DFT results

DFT (PBE) predicts that Sc2Pd [P-62m] has a magnetic moment per atom of 0.0 μB per atom. r2SCAN+rVV10 predicts that AuAlS2 [Fdd2] has a calculated smallest valence-to-conduction band separation at the same k-point of 3.14 eV. r2SCAN meta-GGA predicts that Sr5Fe6O8N4 [C2] has a magnetic moment per atom of 0.0 μB per atom. r2SCAN meta-GGA predicts that K2MnSnP [P-42m] has a magnetic moment per atom of 0.0 μB per atom. r2SCAN0 predicts that NaPF6 [Ia-3] has a volume of 11 Å^3/atom. Experimentally, NaPF6 (Fm-3m) has a volume of 13.79 Å³/atom (diffraction). r2SCAN meta-GGA gives LaNi2Si5 [P4mm] a shear modulus of 72 GPa and a modulus of elasticity of 182 GPa. r2SCAN meta-GGA gives Tl2AlF5 [P4/mmm] a volume of 18 Å^3/atom. In experiments on Tl2AlF5 (Cmcm), the volume is 19.32 Å³/atom (diffraction). optB86b-vdW gives HoLuO3 [R32] (remark: 4f moments left out) a magnetic moment per atom of 0.0 μB per atom.